- Ti6Bi2O (No. 12): DFT-r2SCAN average volume per atom 17.3 Å³/atom
- Ba2Bi2O5 (No. 46): DFT-HSE06 average volume per atom 19.8 Å³/atom
- C10H18 (No. 14), at 2 GPa: PET-OMAD-S+D3(BJ) (machine-learned potential) average volume per atom 6.2 Å³/atom; vs experimental value: C10H18 (P21/c) at ambient pressure: volume 8.67 Å³/atom (150 K, diffraction)
- VP (I41md): SevenNet-l3i5 (machine-learned potential) average volume per atom 13.4 Å³/atom; vs experimental value: VP (P63/mmc): volume 13.62 Å³/atom (diffraction)
- Ba2SrIn2As4 (No. 12): DFT-r2SCAN average volume per atom 30.4 Å³/atom
- Hf2CN (No. 12): PET-OMat-S (machine-learned potential) average volume per atom 12.1 Å³/atom
- C15H10O2 (P-1), at 1.5 GPa: r²SCAN+D3(BJ) average volume per atom 8.5 Å³/atom; vs experimental value: C15H10O2 (P-1) at ambient pressure: volume 9.78 Å³/atom (296 K, diffraction)
- Ti3Co5 (Cmmm), +0.5% uniaxial strain along [001]: MACE-MPA-0 (machine-learned potential) average volume per atom 12.3 Å³/atom
- Ag (Fm-3m), -0.75% biaxial strain in the (110) plane: EAM (force field) average volume per atom 17.0 Å³/atom; vs experimental value: unstrained Ag (Fm-3m): volume 16.87 Å³/atom (diffraction)
- Sc2CoIn8 (No. 123): DFT-PBEsol average volume per atom 21.0 Å³/atom
- Mo2Ru5 (No. 166): DFT-HSE06 average volume per atom 13.9 Å³/atom
- Pd4Ag5 (No. 71), -3% biaxial strain in the (100) plane: PET-MAD-S 1.6 (machine-learned potential) average volume per atom 15.9 Å³/atom
- Ni4InSn2Sb (No. 139): DFT-PBEsol average volume per atom 17.4 Å³/atom
- RbNaPb2Bi2 (No. 156): DFT-r2SCAN average volume per atom 38.3 Å³/atom
- VMoPt14 (No. 44): DFT-PBEsol average volume per atom 14.9 Å³/atom
- ordered AlAs0.75Sb0.25 (No. 160), -1% uniaxial strain along [0001]: N12 average volume per atom 23.7 Å³/atom
- BaAgCuSb2 (No. 129): r²SCAN+rVV10+SOC average volume per atom 24.8 Å³/atom
- TiRuSi (No. 62), +1% uniaxial strain along [010]: DFT-r2SCAN average volume per atom 14.5 Å³/atom; vs experimental value: unstrained TiRuSi (Ima2): volume 14.16 Å³/atom (diffraction)
- MgHfNbAg (No. 99): DFT-r2SCAN average volume per atom 19.1 Å³/atom
- C18H10S2 (No. 14): DFT (LDA) average volume per atom 9.6 Å³/atom; vs experimental value: volume 10.55 Å³/atom (120 K, diffraction)
- Li2GeBr4 (No. 139): DFT-r2SCAN average volume per atom 29.4 Å³/atom
- AlAu3O6 (C2/m), -1% uniaxial strain along [010]: PET-OMAD-S (machine-learned potential) average volume per atom 12.1 Å³/atom
- Co2RhNi2Al5 (No. 38), +0.5% biaxial strain in the (010) plane: DFT-PBEsol average volume per atom 12.0 Å³/atom
- V3Pt (No. 221): DFT-r2SCAN average volume per atom 13.8 Å³/atom; vs experimental value: volume 15.04 Å³/atom (diffraction)
- Zr2CrTi2Mn (Cmcm): DFT-r2SCAN average volume per atom 16.7 Å³/atom
- ordered Zr0.5Ti0.5Se2 (No. 10), -2% uniaxial strain along [010]: r²SCAN+D3(BJ) average volume per atom 23.4 Å³/atom; vs experimental value: unstrained Zr0.5Ti0.5Se2 (P2/m): volume 23.13 Å³/atom (diffraction)
- Ti2VSi3 (No. 38), -1% biaxial strain in the (010) plane: AM05 average volume per atom 13.4 Å³/atom
- MnFe3N4 (No. 7): MACE-MPA-0 (machine-learned potential) average volume per atom 9.5 Å³/atom
- AgCuHgSnTe4 (No. 82), +1.5% uniaxial strain along [100]: DFT-PBEsol average volume per atom 31.2 Å³/atom
- RbTiBr3 (No. 194): DFT-r2SCAN (remark: doubtful: it relaxed to a cell whose proportions differ from the given one's by over 8%) average volume per atom 30.9 Å³/atom
- CS2 (No. 205): SevenNet-l3i5+D3(BJ) (machine-learned potential) average volume per atom 25.8 Å³/atom
- CaSnI4 (No. 12): r²SCAN+rVV10 average volume per atom 40.8 Å³/atom